According to r2SCAN, monoclinic S6 Tl3 U2 V1 (C2/m) has a formation energy of -1.24 eV per atom.
According to r2SCAN+rVV10, triclinic Au1 In1 Te2 (P$\bar{1}$) has a formation energy of -0.24 eV per atom.
According to r2SCAN+rVV10, Cs2HgSnI4 (C2/m) has a formation energy of -1.04 eV per atom.
According to r2SCAN, LaZn3 (Cmcm) has a formation energy of -0.36 eV per atom.
According to r2SCAN, cubic Ba2 Hf1 S6 V1 (Fm$\bar{3}$m) has a formation energy of -1.81 eV per atom.
At the r2SCAN level, orthorhombic Ni1 Rh4 V5 (Pmmm) shows a formation energy of -0.35 eV per atom.
According to r2SCAN+rVV10, rhombohedral As1 Ba1 Ca1 Cl1 (R3m) has a formation energy of -1.96 eV per atom.
At the r2SCAN level, monoclinic C5 Nb6 O1 (C2/m) shows a formation energy of -0.90 eV per atom.
According to r2SCAN+rVV10, cubic As2 Ba4 S1 (Fd$\bar{3}$m) has a formation energy of -1.53 eV per atom.
At the r2SCAN level, hexagonal Cd2 Pr1 (P6/mmm) shows a formation energy of -0.40 eV per atom. Measurements on it find a formation enthalpy of -138 kJ/mol (powder, 298 K, solution calorimetry in liquid Sn).
According to r2SCAN+rVV10, monoclinic Ag1 Hg1 I3 (C2/m) has a formation energy of -0.28 eV per atom.
At the r2SCAN level, orthorhombic Co1 Ir1 Nb1 Rh1 (Pmmm) shows a formation energy of -0.43 eV per atom.
At the r2SCAN+rVV10 level, C15H17N3O4 (P-1) shows a formation energy of -0.25 eV per atom.
At the r2SCAN+rVV10 level, hexagonal Na3 P1 Sb2 Sr3 (P$\bar{6}$2m) shows a formation energy of -1.00 eV per atom.
According to r2SCAN, zinc-blende lanthanum nitride has a formation energy of -1.44 eV per atom. Experimentally, LaN (rock-salt, Fm-3m) has a formation enthalpy of -303.34 kJ/mol (298 K).
At the r2SCAN+rVV10 level, monoclinic C$_{12}$H$_{14}$BiBr$_5$N$_2$ (P2$_1$/c) shows a formation energy of -0.20 eV per atom.
According to r2SCAN, KLiReF6 (P-31c) has a formation energy of -2.74 eV per atom.
At the r2SCAN+rVV10 level, Ag2HgF6 (P-1) shows a formation energy of -1.40 eV per atom.
At the r2SCAN level, V2Mo6Al (C2/m) shows a formation energy of -0.10 eV per atom.
According to r2SCAN+rVV10, hexagonal At3 V1 (P6$_3$/mcm) has a formation energy of -0.44 eV per atom.
According to r2SCAN, tetragonal Gd2 In1 Pd2 (P4/mbm) has a formation energy of -0.87 eV per atom.
At the r2SCAN level, rhombohedral Al4 Ge2 La1 Pd1 (R$\bar{3}$m) shows a formation energy of -0.64 eV per atom.
At the r2SCAN level, PrO (Fm-3m) shows a formation energy of -2.90 eV per atom.
According to r2SCAN, orthorhombic B2 Ni1 Rh3 (Ibam) has a formation energy of -0.28 eV per atom.